## TiS2 (I-42d, No. 122)
PET-OMat-S (machine-learned potential) results
V/N: 27.5 Å³ per atom
observed: TiS2 (C2/m): volume 39.12 Å³/atom (diffraction)

## SnSi3Ge4 (P-43m, No. 215)
DFT (PBEsol) results
V/N: 22.9 Å³ per atom

## VWSi4 (P-1, No. 2)
PET-OMAD-S (machine-learned potential) results
V/N: 13.0 Å³ per atom

## C (Fd-3m, No. 227)
DFT (PBEsol) results
V/N: 5.6 Å³ per atom
observed: volume 5.67 Å³/atom (313 K, diffraction)

## MgCd2O3 (P3m1)
DFT (PBEsol) results
V/N: 14.8 Å³ per atom

## RbLaSn2O6 (P4/mmm)
SevenNet-0 (machine-learned potential) results
V/N: 14.0 Å³ per atom

## Ni2YB2C (I4/mmm, No. 139)
MACE-MPA-0 (machine-learned potential) results
V/N: 10.8 Å³ per atom

## Ba2CsAsBr2 (Amm2, No. 38)
DFT (PBE) results
V/N: 42.1 Å³ per atom

## MoP2 (C2/m, No. 12)
PET-MAD-S 1.6 (machine-learned potential) results
V/N: 14.7 Å³ per atom

## Janus SnSSe
SevenNet-0+D3(BJ) (machine-learned potential) results
V/N: 23.2 Å³ per atom

## Ga3P2As (Imm2)
DFT-LDA results
V/N: 20.8 Å³ per atom

## InScO3 (R3c, No. 161)
DFT (PBE) results
V/N: 12.6 Å³ per atom